Simulation summary

wurtzite BN, +3% (0001) biaxial strain, out-of-plane dimension fixed / DFT (PBE) / calculated lowest direct bandgap: 7.725 eV; vs experiment: BN (hexagonal layered, P63/mmc): smallest direct gap = 6.36 eV (film, 300 K, photocurrent excitation spectroscopy)
GeSi4C5 (R3m, #160), under an applied pressure of 0.5 GPa / r2SCAN meta-GGA / electronic DOS in a window of about ±0.2 eV centered on the Fermi energy: 0.156 states/eV per atom
In4GaAl3N8 (Cm, #8), +1% (001) biaxial strain / DFT (PBE) / maximum first-shell Ga–neighbour separation r_max: 2.110 Å / strain along the (001) plane normal: -0.760 %
YSc2Ga3N6 (C2, #5), +0.5% (010) biaxial strain / DFT (PBEsol) / unit-cell edge length a: 5.544 Å / b: 9.264 Å / cell length c: 5.517 Å / density: 5.929 g cm⁻³ / average nearest-neighbour interatomic distance: 2.128 Å / shortest center-to-vertex distance in the N coordination polyhedron: 2.053 Å
Fe2Ni (I4/mmm, #139) / DFT (PBEsol) / electronic DOS in a window of about ±0.2 eV centered on the Fermi energy: 0.809 states/eV per atom / average v_F: 3.594 10⁵ m/s / spin polarization near the Fermi level: -45.12 % / highest spin moment of any atom: 2.590 μ_B
WIr3O8 (R-3, #148) / DFT (PBEsol) / unit-cell edge length a: 6.933 Å / cell length c: 8.490 Å / density: 12.52 g cm⁻³ / average nearest-neighbour interatomic distance: 1.984 Å
Cu (Fm-3m, #225), uniaxially strained by +2.4% along [111] / DFT-LDA / electronic DOS in a window of about ±0.2 eV centered on the Fermi energy: 0.287 states/eV per atom / average v_F: 11.18 10⁵ m/s / E(ε) − E(0): 3.861 meV per atom / axial stress under uniaxial loading (tensile positive): 5.275 GPa
CuGaSeTe (P4/mmm) / r2SCAN meta-GGA / electronic DOS in a window of about ±0.2 eV centered on the Fermi energy: 0.408 states/eV per atom / average v_F: 7.368 10⁵ m/s
ScH2F (P4/mmm, #123) / AM05 / K_0: 56 GPa
ω-Hf / CHGNet 0.3.0 (machine-learned potential) / mean atomic volume: 22.1 Å3/atom; vs experiment: Hf (P63/mmc): volume = 22.38 Å³/atom (diffraction)
ScV2N2Br (P-6m2, #187) / DFT (PBE) / formation enthalpy: -0.89 eV atom⁻¹
P (Cmce, #64) / PBE+D3(BJ) / lowest optical phonon frequency at Γ (imaginary shown as negative): 90.24 cm-1
ScCrH2 (Pmmm) / DFT (PBEsol) (remark: without LO-TO splitting) / ω_max(Γ): 1459 cm-1
PbSb2Te4, freestanding sheet / r2SCAN meta-GGA / hole effective mass (harmonic mean over directions): 0.256 m₀
NiO (R-3m, #166), under +3.6% shear between [11-20] and [1-100] / rigid-ion Morse (force field) / frequency of the highest optical mode at Γ in the computed cell: 723.6 cm-1 / E(ε) − E(0): 4.319 meV per atom / shear stress: 4.181 GPa
Y2Ga3N5 (R-3m, #166) / MACE-MPA-0 (machine-learned potential) / mean atomic volume: 11.7 Å3/atom
rock-salt BaS (Fm-3m), +1% uniaxial strain along [001] / DFT (PBE) / mean atomic volume: 33.9 Å3/atom; vs experiment: unstrained BaS (Fm-3m): volume = 32.58 Å³/atom (diffraction)
half-Heusler LuPtBi / CHGNet 0.3.0 (machine-learned potential) / mean atomic volume: 24.8 Å3/atom
Rb2GeSnIBr5 (Pmmm) / DFT (PBEsol) / unit-cell edge length a: 5.601 Å / b: 5.769 Å / cell length c: 11.18 Å / density: 4.085 g cm⁻³ / average nearest-neighbour interatomic distance: 3.021 Å
Nb6HgSn (Pm-3) / DFT (PBE) / density: 9.719 g cm⁻³ / average nearest-neighbour interatomic distance: 2.726 Å / unit-cell edge length a: 5.311 Å / ⟨d_NN⟩ (Hg site, 12-fold coordination): 2.971 Å
In3Ga3P4Sb2 (Cm, #8) / PET-MAD-S 1.6+D3(BJ) (machine-learned potential) / mean atomic volume: 25.2 Å3/atom
Sn4Ge3Si5 (Cm, #8), under an applied pressure of 4 GPa / DFT (PBE) / mean atomic volume: 26.1 Å3/atom
Hf4ZrNbN6 (P3m1, #156), +1.5% (0001) biaxial strain / r2SCAN meta-GGA / unit-cell edge length a: 3.232 Å / cell length c: 15.46 Å / density: 11.66 g cm⁻³ / average nearest-neighbour interatomic distance: 2.248 Å / shortest center-to-vertex distance in the Nb coordination polyhedron: 2.277 Å / maximum first-shell Nb–neighbour separation r_max: 2.281 Å
TiF2Cl2 (Cmmm, #65), +1% (010) biaxial strain, out-of-plane dimension fixed / r2SCAN meta-GGA (remark: doubtful) / hole effective mass (harmonic mean over directions): 1.546 m₀